First-principles data

TbNbO4 [C2/c] / hybrid DFT (HSE06) (remark: 4f levels left out) / theoretical energy gap 5.24 eV
Sc4SnS8 [C2/m] / DFT (r2SCAN) / theoretical energy gap 1.42 eV
KNa11Al4F24 [R3] / DFT (r2SCAN) / optical permittivity ε_opt 1.83 / lowest zone-centre optical mode frequency 55 1/cm / highest Γ-point phonon frequency including LO–TO splitting 676 1/cm / mean infrared-active phonon frequency 89 1/cm
MgLiNa2B6C6 [R3, rhombohedral] / isotropic Eliashberg theory in r2SCAN / isotropic Eliashberg Tc 35.3 K
sodium perrhenate [I41/a, tetragonal] / r2SCANh / ΔHf -1.94 eV per atom; vs expt.: formation enthalpy = -1057 kJ/mol (evaluated thermochemical data)
iron antimonate [Cmmm, orthorhombic], start: r²SCAN / G0W0 from r2SCAN / G0W0 quasiparticle band gap (r2SCAN starting point) 3.03 eV / minimum direct quasiparticle gap within a single spin channel (G_0W_0, r²SCAN starting point) 3.03 eV / splitting between majority- and minority-spin conduction band minima in r²SCAN-based G0W0 0.00 eV / valence band edge spin splitting (G0W0 on r2SCAN) 0.00 eV
GaCuI4 [I-4, tetragonal] / DFT (LDA) / ρ_calc 5.43 g/cc / energy relative to competing phases -29 meV/atom
Na3Cu3SeS2 [Pmmn] / hybrid DFT (HSE06) / theoretical energy gap 1.51 eV
BeB4S7 [Cc] / DFT (r2SCAN) / ρ_calc 2.68 g/cc / cohesive energy Ec 4.65 eV per atom
Zr3Sc5LiN9 [Fmm2, orthorhombic] / DFT (r2SCAN) / theoretical energy gap 0.00 eV
Ge3OF4 [P213, cubic] / r2SCAN+rVV10 / theoretical energy gap 4.18 eV
Mg20SiAs12 [Im-3] / hybrid DFT (HSE06) / theoretical smallest valence-to-conduction band separation at the same k-point 1.43 eV / ρ_calc 3.36 g/cc / energy relative to competing phases 149 meV/atom